| formula | space group | case | functional | result | measured |
|---|---|---|---|---|---|
| MnSb2 | I4/mcm | - | HSEsol | calculated E_gap 0.0 eV | - |
| CoSi2 (cobalt disilicide) | I4/mcm | pressurized to 1.5 GPa | SCAN+rVV10 | density of states within about 0.2 eV of the Fermi energy 0.310 states/eV per atom | - |
| Ba3PtAu2As3 | R32 | - | HSE06 hybrid DFT | formation energy from the elements -1.1 eV per atom | - |
| ordered Zr0.5Hf0.5Ru | P4/mmm | - | GGA-PBEsol | Debye temperature from elastic wave velocities 371.2 K | - |
| MgHgZn2Se4 | P-4m2 | -4.5% biaxial strain in the (001) plane, other dimensions held | GGA-PBEsol | E(ε) − E(0) 41.90 meV atom⁻¹; average in-plane normal stress (+ tensile, − compressive) -6.633 GPa | - |
| BaHfN2 | P4/nmm | - | HSE06 hybrid DFT | calculated lowest direct bandgap 2.360 eV | smallest direct gap 2.18 eV (298 K, diffuse reflectance) |
| Pt4Cu | I4/m | - | MS-PBEl | formation energy from the elements -0.1 eV per atom | - |
| A15 Nb3Au | - | +1% equibiaxial strain in (110) | r2SCAN meta-GGA | calculated density 11.03 g/cm^3; mean NN distance 2.685 Å; shortest center-to-vertex distance in the Nb coordination polyhedron 2.600 Å; d_max from Nb to its first coordination shell 3.232 Å; (110) out-of-plane strain -1.044 % | - |